Simulation summary

formula & symmetry & system & lab value & functional & remark & result \\
\hline
Hf2 N2 S1 & P6$_3$/mmc & - & - & DFT-PBE & - & electron effective mass m* 0.45 m0 \\
ordered Ge$_{0.5}$Si$_{0.5}$O$_2$ & Cc & (010) facet, 4.4 Å thin film & - & DFT-PBE & - & surface energy per unit area 0.45 J/m^2 \\
orthorhombic GeS & Pnma & sheet, 1 layer & GeS (orthorhombic (GeS-type, Pnma)): ionisation energy = 5.7 eV (photoemission) & r2SCAN+rVV10 & - & ionisation energy 5.16 eV \\
Fe1 Ni3 & Pmmn & - & Fe1 Ni3 (Pm-3m): ordered moment = 3 μB (for Fe, ordered alloy, approximate value, neutron scattering) & PW91 & - & near-Fermi-level density of states (DOS, window half-width ≈ 0.2 eV) 0.856 states/eV per atom; DOS spin polarization near E$_F$ -61.29 %; largest local magnetic moment (spin contribution) 2.732 μ_B \\
RuPtNi4Si6 & I-42m & - & - & DFT-PBEsol & doubtful: the cell and its end members may not have kept one structure & PtNi$_2$Si$_3$–RuNi$_2$Si$_3$ mixing energy (P$\bar{4}$m2 endmembers as reference) -2.466 meV per atom \\
alpha-PbO2-type SnO$_2$ & - & (001) facet, 10.6 Å thin film & SnO2 (P42/mnm): electron affinity = 4.8 eV & PW91 & - & electron affinity χ 6.87 eV \\
Br3 Cs1 V1 & P6$_3$/mmc & Vac$_{\mathrm{Br}}$ (q = 0), 30-atom supercell & - & DFT-PBEsol & not the ground state & theoretical maximum gap around the Fermi energy 0.240 eV; theoretical electronic gap between occupied and empty levels 0.240 eV \\
ordered Zr$_{0.5}$Ti$_{0.5}$N & P4/mmm & B$_{\mathrm{N}}$ (next to 2 Ti and 4 Zr), 1/16 substitution & - & PBEsol+U & - & near-Fermi-level density of states (DOS, window half-width ≈ 0.4 eV) 0.397 states/eV per atom \\
chalcopyrite CuGaTe$_2$ & I$\bar{4}$2d & (110) facet, 8.6 Å thin film & - & DFT-r2SCAN & - & electron affinity χ 3.87 eV \\
Ca1 F6 Sr2 & P$\bar{3}$m1 & Cu$_{\mathrm{i}}$ (q = 0), 36-atom supercell & - & PW91 & - & theoretical maximum gap around the Fermi energy 2.060 eV; theoretical electronic gap between occupied and empty levels 0.355 eV \\
Cu3Au-type La$_3$In & - & (111) facet, 14.7 Å thin film & - & DFT-PBE & - & surface energy per unit area 0.74 J/m^2 \\
Ga1 P1 & I$\bar{4}$m2 & V$_{\mathrm{Ga}}$ (q = 0), biaxial ε$_∥$ = +1.2% on (001), 32 atoms/cell & - & PBE+D3 & doubtful: the moment doesn't fit the electron count, so bands are partly filled on this k-mesh & net spin magnetic moment per cell 1.851 μ_B; largest local magnetic moment (spin contribution) 0.136 μ_B \\
C1 N2 Nb2 W1 & P3m1 & (11$\bar{2}$0) facet, 7.4 Å thin film & - & DFT-r2SCAN & doubtful: it includes the strain energy of another functional's geometry & surface energy per unit area 3.32 J/m^2 \\
Cr1 Sb2 & Pnnm & (010) facet, 3.4 Å thin film & - & DFT-r2SCAN & not the ground state; doubtful: it includes the strain energy of another functional's geometry & surface energy per unit area 0.68 J/m^2 \\
Fe1 Sb2 & Pnnm & - & a = 5.833, b = 6.538, c = 3.197 Å (diffraction, on the paper's own axes), density = 8.16 g/cm³ (loellingite, 298 K) & DFT-PBE & - & unit cell dimension a 5.757 Å; unit-cell edge length b 6.512 Å; lattice parameter c 3.316 Å; D$_{calc}$ 7.996 g/cm3; mean NN distance 2.578 Å; smallest interatomic separation 2.578 Å \\
In3 Na2 Pb1 Sn2 & Pmmm & - & - & DFT-PBE & - & D$_{calc}$ 6.373 g/cm3; mean NN distance 3.344 Å; unit cell dimension a 4.690 Å; unit-cell edge length b 4.814 Å; lattice parameter c 9.637 Å; average nearest-neighbor distance around Pb (CN = 12) 3.392 Å \\